With HSE06, we obtain for Th₃Pt₃Bi₄ [I-43d] a calculated minimum direct energy gap of 1.11 eV.
With HSE06, we obtain for alpha-LiNbWO₆ a calculated minimum direct energy gap of 4.01 eV and a crystal density of 6.21 g/cm³.
Calculations on C₂Cl₄F₂ [C2/m] with HSE06 yield a calculated minimum direct energy gap of 6.64 eV.
Calculations on Sr₂CmTaO₆ [Pc] with HSE06 yield a calculated minimum direct energy gap of 5.64 eV.
Calculations on Rb3As7 [Cm] with HSE06 yield a calculated minimum direct energy gap of 2.17 eV.
With HSE06, we obtain for LaBi₂O₄Cl [P4/mmm] a calculated minimum direct energy gap of 2.70 eV. Experimentally, LaBi2O4Cl (P21/c) has a band gap of 2.79 eV (powder, optical absorption edge).
With r2SCAN+rVV10, we obtain for Al(OH)3 [R3c] a calculated minimum direct energy gap of 6.39 eV.
Calculations on Li₂NiFeO₄ [C2/c] with r2SCAN+U yield a calculated minimum direct energy gap of 0.89 eV.
With HSE06, we obtain for Ag₃TeO₃ [R-3] a calculated minimum direct energy gap of 3.39 eV.
With r2SCAN+rVV10, we obtain for europium(II) sulfate [Cmcm] a calculated minimum direct energy gap of 1.24 eV.
With HSE06, we obtain for rubidium perchlorate [Cmcm] a calculated minimum direct energy gap of 7.76 eV.
With HSE06, we obtain for BeTa₂O₆ [P4₂/mnm] a calculated minimum direct energy gap of 4.13 eV.
Calculations on Cs₂NaI₃ [Pnma] with HSEsol yield a calculated minimum direct energy gap of 4.63 eV, a calculated band-gap energy (incl. SOC) of 4.31 eV, a crystal density of 3.83 g/cm³ and a formation energy ΔE_cp relative to the most competing phases of 22 meV/atom.
Calculations on vanadium oxytrifluoride [Imm2] with HSE06+D3 yield a calculated minimum direct energy gap of 5.22 eV and a crystal density of 3.04 g/cm³. As measured, VOF3 (phase not stated) has a density of 2.459 g/cm³ (293 K, pycnometry).
Calculations on La₂SeS₂ [Pnma] with HSE06 yield a calculated minimum direct energy gap of 1.47 eV and a crystal density of 5.39 g/cm³.
Calculations on Cs2RbAlBr6 [I4/m] with r2SCAN+rVV10 yield a calculated minimum direct energy gap of 4.18 eV.
With HSE06, we obtain for ringwoodite (magnesium orthosilicate) a calculated minimum direct energy gap of 7.00 eV. Measurements on Mg2SiO4 (forsterite, olivine, Pnma) find a band gap of 8.8 eV (approximate).
With HSEsol, we obtain for BaAg₂Se₂ [I4/mmm] a calculated minimum direct energy gap of 1.58 eV, a crystal density of 7.06 g/cm³ and a formation energy ΔE_cp relative to the most competing phases of 17 meV/atom.
Calculations on RbHoO₂ [R-3m] with HSE06 (remark: 4f levels left out) yield a calculated minimum direct energy gap of 5.28 eV.
Calculations on CsK(OH)2·6H2O [Amm2] with r2SCAN+rVV10 yield a calculated minimum direct energy gap of 5.26 eV.
With r2SCANh, we obtain for RbLiLu₂O₄ [R-3m] a calculated minimum direct energy gap of 5.31 eV, a crystal density of 7.63 g/cm³ and a formation energy ΔE_cp relative to the most competing phases of 52 meV/atom.
With HSE06, we obtain for barium hexafluorostannate [R-3] a calculated minimum direct energy gap of 7.92 eV.
Calculations on LiGdO₂ [Pnma] with HSE06 yield a calculated minimum direct energy gap of 5.98 eV and a crystal density of 6.30 g/cm³.
Calculations on In₄SbAs₃ [I-42m] with HSE06 yield a calculated minimum direct energy gap of 0.32 eV.
Calculations on MnCl3 [C2/m] with HSE06 yield a calculated minimum direct energy gap of 2.28 eV.
With r²SCAN, we obtain for K2Ca3Ge8 [C2/m] a calculated minimum direct energy gap of 1.12 eV.
With HSE06, we obtain for BiB₂O₃F₃ [P1] a calculated minimum direct energy gap of 6.89 eV, a crystal density of 5.30 g/cm³ and a formation energy ΔE_cp relative to the most competing phases of 40 meV/atom.
With r2SCAN+rVV10, we obtain for CsAgTe [P6₃/mmc] a calculated minimum direct energy gap of 1.00 eV.
Calculations on RbBaNb₂S₆ [P-3m1] with HSE06 yield a calculated minimum direct energy gap of 0.76 eV.
Calculations on ZnMnCrO4 [C2/c] with HSE06 yield a calculated minimum direct energy gap of 2.81 eV.
Calculations on KCr3O8 [C2/m] with HSE06 yield a calculated minimum direct energy gap of 3.16 eV.
Calculations on LiYSiO₄ [I-4] with HSE06 yield a calculated minimum direct energy gap of 6.74 eV, a crystal density of 4.10 g/cm³ and a formation energy ΔE_cp relative to the most competing phases of 113 meV/atom.